{"compound": "ordered W₀.₅Mo₀.₅S₀.₅Te₁.₂₅Se₀.₂₅", "space_group": "Cm", "system": "+1.5% (001) biaxial strain", "method": "CHGNet 0.3.0+D3(BJ) (machine-learned potential)", "mean atomic volume [Å³/atom]": 22.5}
{"compound": "Fe2 Os1 P4 Ru1", "space_group": "Pm", "method": "MACE-MPA-0 (machine-learned potential)", "mean atomic volume [Å³/atom]": 12.4}
{"compound": "CrSCl", "space_group": "Pmmn", "system": "+1% biaxial strain in the (001) plane", "method": "rev-vdW-DF2", "mean atomic volume [Å³/atom]": 19.9}
{"compound": "C3 Ta2 Zr1", "space_group": "I4/mmm", "system": "-2.4% [100] uniaxial strain", "method": "DFT (r2SCAN)", "mean atomic volume [Å³/atom]": 11.6}
{"compound": "Rb3 Se1 Ta1 Te3", "space_group": "R3m", "method": "PET-OMat-S (machine-learned potential)", "mean atomic volume [Å³/atom]": 43.9}
{"compound": "C1 Ta1 Ti2", "space_group": "P6₃/mmc", "system": "pressurized to 10 GPa", "method": "DFT (r2SCAN)", "mean atomic volume [Å³/atom]": 13.6}
{"compound": "Co2 Fe3 Mn1 Pd2", "space_group": "Amm2", "system": "pressurized to 15 GPa", "method": "DFT-PBEsol", "remark": "doubtful", "mean atomic volume [Å³/atom]": 11.1}
{"compound": "PbS", "space_group": "P63mc", "system": "+1% biaxial strain in the (0001) plane", "method": "r2SCAN+rVV10", "mean atomic volume [Å³/atom]": 29.6, "observed": "unstrained PbS (Fm-3m): volume 25.91 Å³/atom (150 K, diffraction)"}